First-principles data

| Compound | Space group | Case | Theory | Remark | Calculated lowest direct bandgap [eV] | experimental value |
|---|---|---|---|---|---|---|
| monoclinic YGa2AlN4 | Pm | - | HSE06@PBE | - | 3.037 | - |
| cubic Ba2ZrTiO6 | Fm-3m | at 2.5 GPa | hybrid DFT (HSE06) | - | 3.852 | - |
| orthorhombic InAl3Sb4 | Pmm2 | -0.75% biaxial strain in the (100) plane | DFT (PBEsol) | - | 0.719 | - |
| orthorhombic SiGe | Imm2 | - | DFT (PBE) | - | 0.438 | - |
| ilmenite-type magnesium metastannate | R-3 | - | HSE06@PBE | - | 4.604 | - |
| GeSb2S2Te2 | - | atomically thin sheet, -1.6% biaxial strain in its plane | DFT (r2SCAN) | - | 1.090 | - |
| trigonal lead chloride (PbCl2) | P-3m1 | - | GW (G₀W₀@PBE) | - | 4.596 | PbCl2 (orthorhombic, Pnma): band gap = 4.88 eV (298 K) |
| orthorhombic K2TeOF4 | Cmcm | at 3 GPa | DFT (PBEsol) | - | 4.696 | - |
| rhombohedral InGaAl2O6 | R3 | - | PBE+D3(BJ) | - | 3.098 | - |
| LuInGa2O6 | P-3m1 | -3% biaxial strain in the (0001) plane, other dimensions held | DFT (PBEsol) | doubtful | 2.641 | - |
| rock-salt lithium chloride | - | at 3 GPa | hybrid DFT (HSE06) | - | 8.220 | LiCl (rock-salt, Fm-3m) at ambient pressure: band gap = 9.5 eV (approximate) |
| monoclinic HfTiS4 | Pc | - | SCAN | - | 0.824 | - |
| BaPbZr2O6 | Pmm2 | +3% uniaxial strain along [001] | HSE06@PBE | - | 5.059 | - |
| rhombohedral Mn2HfTiO6 | R3 | - | DFT-LDA | - | 0.753 | - |
| rhombohedral Mg3ZnSi2O8 | R-3m | - | hybrid DFT (HSE06) | - | 5.614 | - |
| tetragonal Cs2Ge2Cl3Br3 | P4mm | - | DFT (PBEsol) | - | 0.468 | - |
| tetragonal barium oxide (BaO) | P4/nmm | on the lattice of PbO | hybrid DFT (HSE06) | - | 3.846 | unstrained BaO (NaCl type, Fm-3m): smallest direct gap = 3.98 eV (single crystal, 2 K, direct gap at X point) |
| orthorhombic Li5Cl4Br | Immm | - | PBE0@PBE | - | 7.669 | - |
| triclinic Li3Te4TaO12 | P1 | -2.25% biaxial strain in the (001) plane | GLLB-SC | - | 4.901 | - |
| TaNb2AsO10 | Pm | at 8 GPa | HSE06@PBE | - | 2.545 | - |
| rhombohedral In5PAs4 | R3m | +3.38% shear strain between [11-20] and [1-100] | DFT (r2SCAN) | - | 0.168 | - |
| Al2SeS | P-6m2 | - | HSE06@PBE | - | 3.112 | - |
| rhombohedral KLiBi2O6 | R32 | on the lattice of KLiNb2O6 | DFT (PBE) | - | 0.408 | - |
| tetragonal ScInN2 | P4/mmm | +1% uniaxial strain along [001] | HSEsol | - | 2.171 | - |
| orthorhombic Ti3SnO8 | Immm | - | DFT (r2SCAN) | - | 2.206 | - |
| rhombohedral Li2BiNbO6 | R-3 | at 4 GPa | HSE06@PBE | - | 3.191 | - |
| trigonal Al8Se5S3 | P3m1 | on the lattice of Ga8Se5S3 | HSE06@PBE | - | 2.698 | - |
| monoclinic Ge3Si3N8 | Pm | - | DFT (r2SCAN) | - | 3.956 | - |
| tetragonal NaLaHf2O6 | P4/mmm | - | DFT (PBEsol) | - | 3.645 | - |
| orthorhombic GeSi5 | Imm2 | +3.6% shear strain between [100] and [001] | DFT (PBEsol) | - | 0.925 | - |
| tetragonal Na2Mg2CS | P4mm | +1.5% biaxial strain in the (001) plane, other dimensions held | HSE06@PBE | - | 1.522 | - |
| BN | F-43m | -2% biaxial strain in the (001) plane | PBE+D4 | - | 8.833 | BN (hexagonal (layered), P63/mmc): smallest direct gap = 6.42 eV (film, 300 K, photocurrent excitation spectroscopy) |